Computed values

HfMoN2 (P-6m2) by PBEsol => unit-cell edge length a 2.928 Å, unit cell dimension c 5.766 Å, density 11.73 g/cm3, mean nearest-neighbour distance 2.189 Å, minimum nearest-neighbour distance 2.155 Å
cuprite Cu2O, (111) face, 5.0 Å thin film by PBE => electron affinity χ 4.49 eV; vs expt.: Cu2O (cuprite, Pn-3m): electron affinity 3.2 eV
rhombohedral AlO3Ti (R3c, no. 161), (11-20) face, 7.4 Å thin film by PBEsol => total magnetic moment per atom 0.20 Bohr magnetons per atom
trigonal NbS3SeW (P3m1, no. 156), neutral interstitial W, +2% biaxial (0001) strain, 24-atom supercell, elemental reference states by PBE+D3(BJ) (remark: doubtful: the cells may differ in a second way, such as a distortion that only some of them made, so their differences needn't come from the stated change) => defect formation enthalpy ΔHf 0.24 eV
CdS2Zn, thin (11-20)-oriented layer, film thickness ~8 Å, plane indexed on the ordered lattice, Se replacing the outermost S atoms by HSE06@PBE => calculated smallest valence-to-conduction band gap at the same k-point 3.132 eV
CaC2-type BaO2, (001) face, 10.3 Å thin film by r²SCAN+rVV10 => ionization potential 4.63 eV
hexagonal Na6SiTe (P-6m2, no. 187), (11-20) face, 8.0 Å thin film by PBE => work function Φ 2.90 eV
2H-MoS2 (P6_3/mmc, no. 194), As incorporated on the S sublattice, doped at 1 in 16, biaxially strained by +0.75% in the (0001) plane by SevenNet-l3i5+D3(BJ) (machine-learned potential) => ΔE_sub 1.45 eV
orthorhombic MoSeTe (Pnma, no. 62) by r²SCAN+D3(BJ) (remark: doubtful) => electron band mass 0.59 m0
hexagonal MoN (P6_3/mmc, no. 194), neutral interstitial B atom, 32-site supercell, μ_Mo at the Mo-rich limit by PBE (remark: doubtful: it includes the strain energy of another functional's geometry) => defect formation enthalpy ΔHf 4.85 eV
A15 Cr3Si, Ti incorporated on the Cr sublattice, sublattice concentration 1/24 by PBEsol => DOS near EF (about ±0.4 eV) 0.659 states/eV per atom
tetragonal Cl6Cs2Ta (I4/mmm, no. 139) by PBE => unit-cell edge length a 7.509 Å, unit cell dimension c 10.62 Å, density 3.657 g/cm3, mean nearest-neighbour distance 2.721 Å, mean Cs–neighbor distance (12 nearest neighbors) 3.762 Å; vs expt.: a = 7.289, c = 10.16 Å (tetragonal, 4 K, powder XRD refinement)